First-principles data

Compound	Space group	System	measured	Functional	Remark	Result
RuB2-type osmium diboride	-	pressure: 3 GPa	OsB2 (Pmmn) at ambient pressure: volume 9.14 Å³/atom (diffraction)	HSE06	-	volume 9.0 Å³/atom
CsRbLa2O4	P-6m2	-	-	PBEsol	without LO-TO splitting	highest zone-center phonon 425 cm-1
Ni3AgN	Pm-3m, no. 221	+3% (001) biaxial strain, out-of-plane dimension fixed	-	r2SCAN	-	lowest optical phonon at the zone centre (negative if imaginary) 134.2 cm⁻¹
LiAgGa2S4	I-42m, no. 121	-	-	PBEsol	-	lowest optical phonon at the zone centre (negative if imaginary) 61.02 cm⁻¹; mean electronic relative permittivity 6.092; long-wavelength refractive index (mean over directions) 2.468
RhPt	R-3m	-	-	RPA@r2SCAN	-	energy relative to the P4/mmm structure 3.39 meV/atom
Ti2Zr2N	P4/mmm, no. 123	-	-	PBEsol	-	volume 15.9 Å³/atom
CdTlCl	P4/nmm, no. 129	-	-	vdW-DF3-opt1	-	calculated band gap 0.00 eV
K2ZnGeCl6	R3, no. 146	-	-	PBEsol	doubtful: two programs disagree under PBEsol	calculated band gap 3.43 eV
CdPb2S3	Immm, no. 71	-	-	r2SCAN	without LO-TO splitting	highest zone-center phonon 235 cm-1
LaIr2SiAs	I4mm, no. 107	-	-	BLYP	-	density of states within about 0.2 eV of the Fermi level 0.537 states/eV per atom
magnesium indium selenide	P-42m, no. 111	-	-	BLYP	without LO-TO splitting	highest zone-center phonon 260 cm-1
In2Ga2Se3S	Pm	-	-	r2SCAN	doubtful	static dielectric constant 14.2
YAg4Zn2	I4/mmm, no. 139	-	-	r2SCAN	-	density of states within about 0.4 eV of the Fermi level 0.415 states/eV per atom; highest zone-centre vibration of the computed cell 199.1 cm⁻¹
Ga2BiAsO8	Cmmm, no. 65	-	-	SevenNet-0 (machine-learned potential)	without LO-TO splitting	highest zone-center phonon 698 cm-1
GeSnS2	Amm2, no. 38	-	-	r2SCAN-L	doubtful: it includes the strain energy of another functional's geometry	formation energy -0.35 eV/atom
HfPbGe2O8	C2/m	-	-	AM05	-	electron effective mass 0.27 m_e
Cd5SnS4Se2	P-3m1, no. 164	fixed Pb5SnS4Se2 cell	-	PET-OMAD-S (machine-learned potential)	without LO-TO splitting	highest zone-center phonon 172 cm-1
BeHg3S2Te2	R3m, no. 160	-	-	PET-OMat-S (machine-learned potential)	-	elastic constant C44 12.56 GPa; Poisson's ratio (Hill average) 0.340; longitudinal speed of sound in a polycrystal 3.014 km/s; transverse speed of sound in a polycrystal 1.483 km/s; elastic Debye temperature 163.0 K
magnesium boron nitride	P4/mmm, no. 123	(001) in-plane biaxial strain of +1.6%	-	PBEsol	doubtful: the gap is so narrow that the bands may be crossed or inverted	calculated smallest direct gap 0.270 eV
LiRbTe	F-43m, no. 216	-	-	WC	doubtful	hole mass (harmonic mean over directions) 6.570 m_e
LaTiNiAs2	I-4m2, no. 119	-	-	PBEsol	-	bulk modulus 99 GPa
Ta5Re	P4/mmm, no. 123	-	-	r2SCAN+rVV10	-	density of states within about 0.2 eV of the Fermi level 0.781 states/eV per atom
hexagonal tricobalt nitride	-	under uniaxial strain of -0.75% in the [0001] direction	-	r2SCAN	doubtful: the result may have an error that comes from the set-up or the analysis	lowest optical phonon at the zone centre (negative if imaginary) -465.5 cm⁻¹
Mg5S3Te2	I-4m2	-	-	r2SCAN	-	formation energy -1.38 eV/atom